compound	space group	system	measured	theory	remark	result
yttrium aluminum garnet (Y₃Al₅O₁₂)	-	on the r2SCAN structure	band gap 6.6 eV (garnet)	HLE17	-	computed energy band gap 5.50 eV
CaTe₂O₅	P2₁/c	-	-	r²SCAN+D3	-	lattice parameter a 9.386 angstrom; lattice parameter b 5.661 angstrom; lattice parameter c 11.035 angstrom; lattice angle β 115.12 degrees
rocksalt BaS	Fm3̄m	-	refractive index 2.155 (B1, rock salt, at 589 nm)	revPBE+D3	of the electrons alone, at long wavelengths	optical refractive index 2.18; optical birefringence 0.000
ErBiW₂O₉	Pnma	-	a = 32.112, b = 5.64, c = 3.958 Å (293 K, diffraction, on the paper's own axes)	PBEsol	-	lattice parameter a 31.915 angstrom; lattice parameter b 5.620 angstrom; lattice parameter c 3.903 angstrom
zabuyelite (Li₂CO₃)	C2/c	-	a = 8.345, b = 4.975, c = 6.16 Å (4 K, neutron powder diffraction, on the paper's own axes)	HSE06	-	lattice parameter a 8.289 angstrom; lattice parameter b 4.961 angstrom; lattice parameter c 6.256 angstrom; lattice angle β 114.14 degrees
chalcopyrite CuGaS₂	-	-	a = 5.349, c = 10.47 Å (chalcopyrite)	r2SCAN	-	lattice parameter a 5.316 angstrom; lattice parameter c 10.512 angstrom
InSb	-	-	a = 6.46 Å (zincblende, single crystal, 300 K)	PBE+D3	-	lattice parameter a 6.544 angstrom
cubic BAs	F4̄3m	on the r2SCAN structure	band gap 1.82 eV (cubic (zinc blende), single crystal, 300 K, UV-visible absorption)	mBJ	-	computed energy band gap 1.75 eV
Bi₂O₂Se	I4/mmm	-	-	HSE06, corrected for spin-orbit coupling	-	computed direct gap Eg^dir 1.73 eV
α-ThSi2-type LaSi₂	I4₁/amd	-	formation enthalpy -44.4 kcal/mol (298 K)	vdW-DF-cx	-	heat of formation -0.72 eV per atom
Cd2SnO4	Pbam	on the r2SCAN structure	-	HSE06	-	computed energy band gap 2.05 eV
beta-K₂CrO₄	-	-	formation enthalpy -1404 kJ/mol (298 K)	vdW-DF3-opt2	-	heat of formation -2.19 eV per atom